Calculated properties

With r2SCAN+rVV10, we obtain for the (22-1) facet of monoclinic P7 Rb2 Tl1 in Cc a surface energy per unit area of 0.25 J m-2.

With r2SCAN, we obtain for hexagonal Be15 Li1 Pd2 in P-6m2 a direction-averaged CLTE at 300 K (full QHA with r2SCAN) of 11.9 ppm/°C and a fraction of the positive contribution to thermal expansion canceled by modes with negative Grüneisen parameters at 300 K (r2SCAN) of 0.00 %.

Calculations on MgW4O12 in P1 with harmonic phonons (r2SCAN+U, with PBEsol+U's Born charges) yield a minimum Γ-point optical phonon frequency using r2SCAN with a Hubbard U correction (imaginary modes negative) of 63 1/cm, a centroid of the r2SCAN+U phonon DOS of 383 1/cm, a r2SCAN+U ZPE of 71.3 meV/atom, a maximum phonon frequency ω_max calculated with r²SCAN+U of 972 1/cm and a harmonic volumetric heat capacity at 298 K (r2SCAN+U) of 2.52 MJ/(m³·K).

With PBEsol, for the best-conducting or the mean polarisation, we obtain for trigonal F3 O6 Ti1 W2 in P3m1 (wavelength: 555, thickness: 200) a lowest plasmon excitation energy (polarization-averaged or polarized along the best-conducting direction) of 1.41 eV.

With r2SCAN, we obtain for triclinic Co2 Ni13 in P-1 a bulk modulus K of 220 GPa.

With PBEsol, we obtain for the (21-30) surface of InBi in P-6m2 a surface energy per unit area of 0.31 J m-2.

Calculations on Cs2SrGeO4 in I-4 with r2SCAN yield a crystal density of 4.70 g/cc, a ΔE vs. competing phases of 53 meV/atom and a cohesive energy of 4.46 eV per atom.

With r2SCAN, we obtain for monoclinic Pb1 Sc3 Te6 in C2/m a crystal density of 5.47 g/cc, a ΔE vs. competing phases of 49 meV/atom, a cohesive energy of 3.98 eV per atom and a total density of states (TDOS) at EF of 0.27 per eV per atom.

Calculations on rhombohedral C3 Cd4 Ti5 in R-3m with PBEsol yield a room-temperature resistivity of 16.0 uOhm cm.

With r2SCAN+rVV10, we obtain for HgCdTe2 in Cmmm a formation energy per atom of -0.28 eV per atom.

With r2SCAN, we obtain for orthorhombic N2 Zr3 in Pnma a crystal density of 6.85 g/cc, a ΔE vs. competing phases of 16 meV/atom, a cohesive energy of 6.92 eV per atom and a total density of states (TDOS) at EF of 0.31 per eV per atom.

Calculations on the (010) surface of Cd2Ge3TeS5 in Cc with r2SCAN yield a surface energy per unit area of 0.16 J m-2.

Calculations on Li3Mn3Sn2 in Pn-3m with r2SCAN yield a bulk modulus K of 52 GPa.

With r2SCAN, we obtain for hexagonal B4 S1 Sc2 Ti1 in P-6m2 a modulus of rigidity (G) of 175 GPa and a modulus of elasticity of 399 GPa.

Calculations on orthorhombic Mn2 Sn1 Te4 in Pnma with r2SCAN+rVV10 yield a magnetization M of 0.00 μB per atom.

With r2SCAN, we obtain for the (20-7) facet of monoclinic Si10 Ta2 W3 in C2/m an E_vac − EF of 4.41 eV.

With r2SCAN, we obtain for tetragonal Be2 K1 Pt2 in I4/mmm a bulk modulus K of 45 GPa.

With r2SCAN+rVV10, we obtain for rhombohedral I5 Nb3 Te3 Ti1 in R3m a bulk modulus K of 44 GPa.

With the study of a defect (r2SCAN, against HSE06's band edges), we obtain for a nitrogen vacancy in orthorhombic Ca1 N2 Si1 in P212121 a formation energy of the defect with the Fermi level at mid-gap, under growth conditions that favour it of 2.07 eV.

Calculations on monoclinic Hf1 O4 Ti1 in P2/c (no spin) with r2SCAN yield a formation energy per atom of -3.57 eV per atom. As measured, Hf1 O4 Ti1 (orthorhombic alpha-PbO2 type, disordered, Pbcn) has a formation enthalpy of -2034 kJ/mol (powder, 298 K, oxide-melt solution calorimetry with tabulated oxide enthalpies).

Calculations on rhombohedral Bi2 Ca1 Sm1 in R-3m with PBEsol yield a formation energy per atom of -0.80 eV per atom.

With HSE06+D3, we obtain for rhombohedral As2 Br2 Mg1 in R-3m a magnetization M of 0.00 μB per atom.

Calculations on triclinic Ca1 Ge3 Se4 in P1 with B3LYP yield a formation energy per atom of -0.74 eV per atom.

With r2SCAN+rVV10, we obtain for rhombohedral Ag3 Cd3 Ga4 Te10 in R32 an atomic volume of 29.9 A^3/atom.

With PBEsol, we obtain for TiNb2MoB4C2 in R3m a crystal density of 6.95 g/cc, a ΔE vs. competing phases of 119 meV/atom and a total density of states (TDOS) at EF of 0.51 per eV per atom.

With PBEsol, we obtain for hexagonal P2 S1 V3 in P63/mmc a modulus of rigidity (G) of 144 GPa and a modulus of elasticity of 346 GPa.

With r2SCAN, we obtain for ZrNbCN in Pnma a magnetization M of 0.00 μB per atom.

With r2SCAN, we obtain for TaW2C2 in R-3m a modulus of rigidity (G) of 153 GPa and a modulus of elasticity of 400 GPa.

With r2SCANh, we obtain for monoclinic O9 Sr3 W2 in C2/c a high-frequency dielectric constant ε∞ of 4.11, a lowest zone-center optical phonon frequency of 32 1/cm and a top of the phonon spectrum at Γ with the LO–TO correction applied of 916 1/cm.

With PBE0, we obtain for Cs2RbTaO4 in R-3 a computed smallest direct gap of 5.62 eV, a crystal density of 4.77 g/cc and a ΔE vs. competing phases of 18 meV/atom.

With r2SCAN, we obtain for cubic Re1 V2 W1 in Fm-3m a magnetization M of 0.00 μB per atom.

Calculations on tetragonal Co1 Fe2 Pt1 in P4/mmm with r2SCAN yield a modulus of rigidity (G) of 85 GPa and a modulus of elasticity of 224 GPa.